Task: estimate the r2SCAN meta-GGA result for BaO₇Si₂Zn₂ (space group No. 63).
Answer: V/N 14.1 Å³ per atom
Experimentally, BaO7Si2Zn2 (Cmc21) has a volume of 13.93 Å³/atom (diffraction).

Task: estimate the vdW-DF-cx result for As₂Lu₃Se (space group No. 164).
Answer: V/N 22.3 Å³ per atom

Q: What does rVV10 give for Hf₃S₄Te₄V (space group No. 156)?
A: The V/N is 26.2 Å³ per atom.

Q: What does GFN1-xTB (tight binding) give for Al₇As₄P₂Sb (space group No. 160) (under 4 GPa)?
A: The V/N is 20.9 Å³ per atom.

Q: What does r2SCAN meta-GGA give for BaCuNiF6 (space group C2)?
A: The V/N is 15.2 Å³ per atom.

Q: What does PET-OMat-S (machine-learned potential) give for MnPd₆Ta (space group No. 123) (under 5 GPa)?
A: The V/N is 14.9 Å³ per atom.

Q: What does rMS-RPBEl give for AlBN₂ (space group No. 156)?
A: The V/N is 8.4 Å³ per atom.

Task: estimate the SevenNet-0 (machine-learned potential) result for CuSr₅ (space group No. 123).
Answer: V/N 44.0 Å³ per atom

Task: estimate the DFT-LDA result for CsRbOsO4 (space group I-4).
Answer: V/N 24.0 Å³ per atom

Task: estimate the rVV10 result for C₅H₄N₂S₂ (space group No. 11).
Answer: V/N 11.8 Å³ per atom

Q: What does r2SCAN meta-GGA give for Ag₃K₂LiO₈V₂ (space group No. 81) (-2% (001) biaxial strain)?
A: The V/N is 14.7 Å³ per atom.

Task: estimate the DFT-LDA result for AsIn₄N₂Sb (space group No. 156).
Answer: V/N 22.0 Å³ per atom

Task: estimate the DFT (PBEsol) result for Ag₂CdS₂Se₂Sn (space group No. 39).
Answer: V/N 25.7 Å³ per atom

Q: What does DFT (PBEsol) give for BaS₆Ta₂ (space group No. 12)?
A: The V/N is 26.3 Å³ per atom.

Q: What does r2SCAN meta-GGA give for CSi₃Sn₄ (space group No. 38)?
A: The V/N is 24.3 Å³ per atom.

Task: estimate the rev-vdW-DF2 result for ordered Al₀.₂₅In₀.₇₅Br₃ (space group No. 5).
Answer: V/N 30.4 Å³ per atom

Q: What does r2SCAN meta-GGA give for Y6As5S (space group C2/m) (+1% biaxial strain in the (001) plane)?
A: The V/N is 24.4 Å³ per atom.

Q: What does HSE06 hybrid DFT give for AlCuFeTi (space group No. 216)?
A: The V/N is 12.7 Å³ per atom.

Q: What does DFT (PBEsol) give for Na₂HfF₆ (sodium hexafluorohafnate(IV)) (space group No. 71)?
A: The V/N is 12.5 Å³ per atom.

Q: What does r2SCAN+rVV10 give for C₃H₃BrN₂O₃ (space group No. 11)?
A: The V/N is 11.4 Å³ per atom.

Q: What does EAM (force field) give for Mo5Al2 (space group R-3m)?
A: The V/N is 16.4 Å³ per atom.

Q: What does PET-OMat-S (machine-learned potential) give for MgP₂Pb (space group No. 122) ([001] axis strained uniaxially by +0.8%)?
A: The V/N is 27.2 Å³ per atom.

Task: estimate the DFT-LDA result for cinnabar-type mercury(II) selenide (under 0.5 GPa).
Answer: V/N 23.9 Å³ per atom
Experimentally, HgSe (F-43m) at ambient pressure has a volume of 28.07 Å³/atom (diffraction).

Q: What does PET-OMat-S (machine-learned potential) give for AuV (space group No. 166)?
A: The V/N is 15.7 Å³ per atom.

Task: estimate the r2SCAN meta-GGA result for HfSi₂Zr₂ (space group No. 156).
Answer: V/N 21.8 Å³ per atom

Q: What does DFT (PBEsol) give for B₂CeFe₃ (space group No. 191)?
A: The V/N is 10.7 Å³ per atom.

Q: What does MACE-MPA-0 (machine-learned potential) give for B7NP6 (space group R3m)?
A: The V/N is 10.8 Å³ per atom.

Q: What does SevenNet-0 (machine-learned potential) give for CuGeTm (space group No. 186) ([112̄0] axis strained uniaxially by +1.2%)?
A: The V/N is 18.4 Å³ per atom.

Task: estimate the r2SCAN+D3(BJ) result for NbSSe₇W₃ (space group No. 156) (under 1.5 GPa).
Answer: V/N 19.9 Å³ per atom

Task: estimate the r2SCAN+D3(BJ) result for ordered In₀.₃₇₅Ga₀.₆₂₅Se₀.₆₂₅S₀.₃₇₅ (space group No. 156) (+1.5% (0001) biaxial strain).
Answer: V/N 25.6 Å³ per atom

Task: estimate the DFT-LDA result for MgNiSc₂ (space group No. 123).
Answer: V/N 18.2 Å³ per atom

Q: What does rVV10 give for InTe₂ (space group No. 164)?
A: The V/N is 31.9 Å³ per atom.